Bulk modulus, by material and method

### chalcopyrite AgInS2 (I-42d)
| source | value | notes |
|---|---|---|
| HSE | 56 GPa | calculated |
| GGA-PBE | 52.29 GPa | calculated |
| r²SCAN | 59 GPa | calculated |
| lab | 54.1 GPa | chalcopyrite |

### skutterudite PrRu4Sb12
| source | value | notes |
|---|---|---|
| r²SCAN | 104 GPa | calculated |
| lab | 111 GPa | filled skutterudite |

### rock-salt ZnO (Fm-3m)
| source | value | notes |
|---|---|---|
| rigid-ion Morse (force field) | 191.2 GPa | calculated |
| r²SCAN | 193 GPa | calculated |
| GGA-PBE | 165.6 GPa | calculated |
| lab | 202.5 GPa | powder, 300 K, high-pressure X-ray diffraction |
| lab | 191 GPa | powder, 300 K, X-ray P-V-T Birch-Murnaghan fit |

### brucite Mg(OH)2
| source | value | notes |
|---|---|---|
| GGA-PBEsol | 55.7 GPa | calculated |
| r²SCAN | 54 GPa | calculated |
| DFT-LDA | 72.5 GPa | calculated |
| lab | 40 GPa | brucite, 298 K |